Simulation summary

Within HSE06, YRu (Pm-3m) is found to have a DOS within ~0.2 eV of EF of 0.488 states/eV per atom and a mean Fermi velocity ⟨vF⟩ of 9.156 10⁵ m/s.
Within LAK, InGaBi2 (C2/m) is found to have a DOS within ~0.2 eV of EF of 0.305 states/eV per atom.
Ti2PSb (P63/mmc) (+1% uniaxial strain along [11-20]) was studied in LDA+SOC, where its DOS within ~0.2 eV of EF equals 0.341 states/eV per atom, its strain energy equals 0.853 meV per atom and its σ (uniaxial, tension positive) equals 1.543 GPa.
Ru3PtNiAl5 (P4mm) (+1.5% shear strain between [001] and [100]) was studied in HSE06, where its DOS within ~0.2 eV of EF equals 0.221 states/eV per atom, its strain energy equals 1.024 meV per atom and its τ_shear equals 1.670 GPa.
Within AM05, BaCuTiH6 (F-43m) is found to have a DOS within ~0.2 eV of EF of 0.858 states/eV per atom, a near-EF spin polarization of 86.84 % and a maximum local spin moment of 0.845 μ_B.
La2SbBr2 (P-3m1) was studied in SG4, where its DOS within ~0.2 eV of EF equals 0.408 states/eV per atom.
Ti4IrNi3 (R-3m) was studied in optB88-vdW, where its DOS within ~0.2 eV of EF equals 1.271 states/eV per atom.
Ba2MnMoO6 (Fm-3m) (at 10 GPa) was studied in OFR2 (remark: doubtful), where its DOS within ~0.2 eV of EF equals 0.251 states/eV per atom, its near-EF spin polarization equals -88.47 % and its maximum local spin moment equals 1.761 μ_B. Experiment gives Ba2MnMoO6 (cubic rock-salt-ordered double perovskite, Fm-3m) at ambient pressure an ordered moment of 4.04 μB (powder, for Mn, neutron diffraction).
PtPd6Cu (P4/mmm) was studied in LDA, where its DOS within ~0.2 eV of EF equals 1.738 states/eV per atom.
HfFeSi (P4/nmm) was studied in GAM (remark: doubtful: it relaxed to a cell whose proportions differ from the given one's by over 8%), where its DOS within ~0.2 eV of EF equals 0.981 states/eV per atom, its G_Hill equals 128.3 GPa, its Hill-averaged Young's modulus equals 318.5 GPa, its c11 equals 319.4 GPa, its c12 equals 155.5 GPa and its c13 equals 133.3 GPa.
Within rev-vdW-DF2, AsSb5 (Cm) is found to have a DOS within ~0.2 eV of EF of 0.140 states/eV per atom.
Within PBEsol, UGeS (I4/mmm) is found to have a DOS within ~0.2 eV of EF of 1.439 states/eV per atom, a near-EF spin polarization of 67.16 %, a maximum local spin moment of 1.616 μ_B, a G_Hill of 76.71 GPa, a Hill-averaged Young's modulus of 187.2 GPa and a c11 of 209.3 GPa. When UGeS (P4/nmm) is measured, the ordered moment is 1.26 μB (for U, 4 K, neutron powder diffraction).
Fe3Sn (P63/mmc) (+1% biaxial strain in the (10-10) plane, other dimensions held) was studied in TM, where its DOS within ~0.2 eV of EF equals 0.599 states/eV per atom, its near-EF spin polarization equals -2.34 % and its maximum local spin moment equals 2.341 μ_B. In the lab, unstrained Fe3Sn (D0_19, P63/mmc) shows an ordered moment of 2.27 μB (for Fe, 77 K).
Ir4AgCu (Amm2) was studied in r2SCAN+rVV10, where its DOS within ~0.2 eV of EF equals 1.121 states/eV per atom.
Within rSCAN, Cs2NbBr4I2 (I4/mmm) (remark: doubtful: a missing or small moment may come from starting with too little spin, or none) is found to have a DOS within ~0.2 eV of EF of 1.174 states/eV per atom.
Within LDA, Au2Pb3 (P63/mmc) (-0.5% biaxial strain in the (0001) plane) is found to have a DOS within ~0.2 eV of EF of 0.489 states/eV per atom.
Ga5N4P (R3m) was studied in LDA, where its DOS within ~0.2 eV of EF equals 0.051 states/eV per atom.
Within LDA, 1T-niobium(IV) telluride is found to have a DOS within ~0.2 eV of EF of 0.684 states/eV per atom and a mean Fermi velocity ⟨vF⟩ of 4.221 10⁵ m/s.
Within HISS, TaW4 (I4/m) is found to have a DOS within ~0.2 eV of EF of 0.272 states/eV per atom.
Lu3InC (Pm-3m) (+1.6% biaxial strain in the (110) plane, other dimensions held) was studied in LAK, where its DOS within ~0.2 eV of EF equals 0.098 states/eV per atom.
Co6SiSb (P4/mmm) was studied in PBEsol+SOC, where its DOS within ~0.2 eV of EF equals 1.415 states/eV per atom, its maximum local spin moment equals 0.587 μ_B and its maximum absolute local orbital moment equals 0.036 μ_B.
VCu3 (Fm-3m) was studied in r²SCAN, where its DOS within ~0.2 eV of EF equals 0.535 states/eV per atom and its mean Fermi velocity ⟨vF⟩ equals 2.946 10⁵ m/s.
Within PBEsol+SOC, Sr6Pt2Au (P-31m) is found to have a DOS within ~0.2 eV of EF of 0.507 states/eV per atom.
Within HISS+SOC, Ti4AuAl3 (P4/mmm) (on the lattice of Ti4AuIn3) is found to have a DOS within ~0.2 eV of EF of 0.628 states/eV per atom.
HfRhNiZn (I-4m2) was studied in LDA, where its DOS within ~0.2 eV of EF equals 0.362 states/eV per atom and its mean Fermi velocity ⟨vF⟩ equals 5.494 10⁵ m/s.
URhGa5 (P4/mmm) was studied in HSE06, where its DOS within ~0.2 eV of EF equals 0.433 states/eV per atom.
Within HSE12s+SOC, In7Te (Fm-3m) (+1.6% uniaxial strain along [111], other dimensions held) (remark: doubtful) is found to have a DOS within ~0.2 eV of EF of 0.405 states/eV per atom.
TiNi4Al5 (P4/mmm) (-1% biaxial strain in the (001) plane) was studied in HSE06, where its DOS within ~0.2 eV of EF equals 0.281 states/eV per atom.
RuPtAgAl (F-43m) was studied in WC (remark: doubtful: the average over energy may be far from the value at the Fermi level itself, and can even change the other way), where its DOS within ~0.2 eV of EF equals 1.304 states/eV per atom.
Within HSEsol, ZrTaAu8 (P4/m) is found to have a DOS within ~0.2 eV of EF of 0.434 states/eV per atom.
LaYNi2Ge4 (Amm2) (-0.75% biaxial strain in the (001) plane) was studied in PBEsol, where its DOS within ~0.2 eV of EF equals 0.438 states/eV per atom, its strain energy equals 0.990 meV per atom and its average in-plane normal stress (+ tensile, − compressive) equals -1.097 GPa.
Co5Al4Ge (P4/mmm) was studied in HSE06, where its DOS within ~0.2 eV of EF equals 0.221 states/eV per atom and its maximum local spin moment equals 0.985 μ_B.